Simulation summary

## WSSe in P-3m1, No. 164
PBE+D3(BJ) results
theoretical VBM–CBM gap: 0.7 eV
measured: WSSe (P3m1): optical gap = 1.9 eV (film, 1 layer, 0 K, photoluminescence)

## magnesite (MgCO3)
PBE0 results
theoretical VBM–CBM gap: 7.9 eV

## HfSiO4 in Cmmm, No. 65, (001) biaxial strain, ε = -1%
PBE0@PBE results
theoretical VBM–CBM gap: 4.5 eV
measured: unstrained HfSiO4 (amorphous): band gap = 6.0 eV

## ScAlO3 in R-3c, No. 167
hybrid DFT (HSE06) results
theoretical VBM–CBM gap: 5.8 eV

## In2GaSb3Te9, two-dimensional crystal
HSE06@PBE results
remark: doubtful: the step to a band edge, which was taken from another method's bands, may not hold here
theoretical VBM–CBM gap: 0.5 eV

## ordered MoS1.5Se0.5 in P3m1, No. 156, uniaxial ε_[1-100] = +3%, ε⊥ = 0
GW (G₀W₀@LDA) results
remark: doubtful
theoretical VBM–CBM gap: 1.0 eV
measured: MoS1.5Se0.5 (alloy, P63/mmc): optical gap = 1.79 eV (1 layer, photoluminescence)

## Re3B in Cmcm, No. 63, at a pressure of 6 GPa
DFT (r2SCAN) results
theoretical VBM–CBM gap: 0.0 eV
measured: Re3B (Cmcm) at ambient pressure: band gap = 0 eV (a metal, no gap)

## SrCaZrTiO6 in P4/n, No. 85
DFT (PBE) results
theoretical VBM–CBM gap: 2.8 eV